Calculated properties

Task: estimate the PBEsol result for Al3MnY3SiGe [P-6, hexagonal] (spins alternating (10-11) planes).
Answer: density 4.899 g/cc and average nearest-neighbor distance 2.715 Å

Q: What does PBEsol give for SnPbGe3Si [Cm] (Cm order with 57% unlike pairs) (remark: doubtful: it relaxed to a cell whose proportions differ from the given one's by over 8%)?
A: The formation energy from the elements is 0.2 eV per atom.

Experiment gives ZnS (16-layer polytype, P63mc) a volume of 19.78 Å³/atom (diffraction).
Task: estimate the PET-OMat-S (machine-learned potential) result for the zinc sulfide ZnS [P4_2/mnm, tetragonal].
Answer: mean atomic volume 21 Å^3/atom

Task: estimate the HSE06 result for Ti4VIn3 intermetallic [I4/mmm, tetragonal] (+1% uniaxial strain along [100]).
Answer: calculated energy gap 0.0 eV

Q: What does GFN1-xTB (tight binding) give for ordered Sn0.2Si0.8C [P3m1, trigonal]?
A: The calculated minimum vertical band gap is 2.479 eV.

Q: What does r²SCAN+SOC give for Pd6CuAuIn2 intermetallic [P-1, triclinic]?
A: The calculated energy gap is 0.0 eV.

Task: estimate the PET-OMat-S (machine-learned potential) result for CoAg2Cu2Al5 intermetallic [Cm, monoclinic].
Answer: mean atomic volume 15 Å^3/atom

Q: What does HISS give for Magnéli phase W10O29 (remark: doubtful: the cell isn't fully relaxed)?
A: The calculated energy gap is 0.0 eV.

Task: estimate the HSE06 result for Au4BSi [C2/m, monoclinic].
Answer: DOS within ~0.2 eV of EF 0.245 states/eV per atom

Task: estimate the PBEsol+DMFT result for the hafnium molybdenum tin selenide HfMoSn2Se8 [C2/m, monoclinic] (-1.5% biaxial strain in the (010) plane).
Answer: largest persistent d-electron local moment in the paramagnet 1.311 Bohr magnetons, maximum instantaneous local moment of a d shell 2.156 Bohr magnetons and ratio of the quasiparticle effective mass to the band mass 1.931

Task: estimate the PBEsol result for NaC9H7O7 [P-1, triclinic] (-1% uniaxial strain along [001]).
Answer: energy relative to the unstrained structure 0.109 meV per atom and longitudinal stress in uniaxial tension (+) or compression (−) -0.332 GPa

Task: estimate the PBEsol result for the titanium cobalt germanide TiCoGe [P6_3/mmc, hexagonal].
Answer: density 7.652 g/cc, average nearest-neighbor distance 2.469 Å, unit-cell edge length a 4.110 Å, c 5.324 Å and smallest separation between any cobalt atom and another atom 2.373 Å

Task: estimate the PBEsol+SOC result for the platinum nickel germanide PtNi3Ge2 [P-6m2, hexagonal].
Answer: DOS within ~0.2 eV of EF 0.618 states/eV per atom

Q: What does PBEsol give for Hf5ZrS2 [C2]?
A: The mean atomic volume is 20 Å^3/atom.

Task: estimate the r2SCAN result for the lanthanum bismuth sulfide LaBiS [P4/nmm, tetragonal] (-0.8% biaxial strain in the (001) plane).
Answer: mean atomic volume 28 Å^3/atom

Task: estimate the r2SCAN result for Ba2Cu2Cd2S5 [C2/m].
Answer: formation energy from the elements -1.3 eV per atom

Q: What does DD-RSH-CAM give for CS2 [Pbcn, orthorhombic]?
A: The calculated energy gap is 5.2 eV.

Task: estimate the MACE-MPA-0 (machine-learned potential) result for Hg2Pb2STe3 [C2/m, monoclinic].
Answer: lowest optical phonon frequency at Γ (imaginary shown as negative) -47.21 cm^-1

As measured, SiC (4H, P63mc) has a band gap of 3.25 eV (indirect).
Q: What does HSE06@PBE give for SiC [R-3m, rhombohedral]?
A: The calculated energy gap is 1.3 eV.

Task: estimate the PBEsol result for the barium niobium oxide BaNb2O6 [Pmma, orthorhombic] (+1.2% biaxial strain in the (001) plane).
Answer: energy relative to the unstrained structure 3.681 meV per atom and direction-averaged in-plane stress σip (positive for tension) 3.572 GPa

Q: What does PET-OMat-S (machine-learned potential) give for the lithium titanium tantalum oxide Li2Ti3TaO8 [P4_332, cubic]?
A: The lowest optical phonon frequency at Γ (imaginary shown as negative) is 77.04 cm^-1.

Task: estimate the PET-OMat-S (machine-learned potential) result for CdHg2SeTe2 [P3m1, trigonal].
Answer: polycrystalline shear modulus in the Voigt-Reuss-Hill approximation 14.54 GPa, modulus of elasticity (Hill average) 38.50 GPa, C11 61.08 GPa, C12 26.98 GPa, C13 22.89 GPa and C33 61.00 GPa

Task: estimate the HSE06 result for LaCoSn6 intermetallic [P4/mmm, tetragonal].
Answer: mean atomic volume 26 Å^3/atom

Q: What does PBEsol give for La4AlSbSe2 [P2/m]?
A: The formation energy from the elements is -1.3 eV per atom.